Computed values

With DFT (PBEsol), we obtain for ordered Sn0.625Si0.375 (P1, #1) a calculated band gap of 0.00 eV. With B3LYP, we obtain for wurtzite MgO (P63mc, #186) a calculated band gap of 5.58 eV. Experiment gives MgO (rock salt, Fm-3m) a band gap of 7.83 eV. With HSE06@PBE, we obtain for Li2GeMoO6 (R-3) (+1.5% shear strain between [11-20] and [1-100]) a calculated band gap of 4.00 eV. With DFT-LDA, we obtain for wurtzite CdSe a calculated band gap of 0.42 eV. Measurements on it find a band gap of 1.7 eV (hexagonal). Calculations on ordered In0.5Ga0.5S (P-6m2, #187) with DFT-LDA yield a calculated band gap of 0.94 eV. With HSE06@PBE, we obtain for ordered Mg0.25Zn0.75O (Cc, #9) a calculated band gap of 3.15 eV. As measured, Mg0.25Zn0.75O (alloy, P63mc) has a band gap of 3.83 eV (film, optical absorption). With HSE06@PBE, we obtain for K3SbS3 (R3c, #161) a calculated band gap of 3.39 eV. With HSE06@PBE, we obtain for ordered Ga0.5Al1.5O3 (R3, #146) (uniaxial strain ε = +3% along [0001]) a calculated band gap of 6.41 eV. When Ga0.5Al1.5O3 (alloy, R-3c) is measured, the band gap is 7.88 eV (film, XPS energy-loss onset).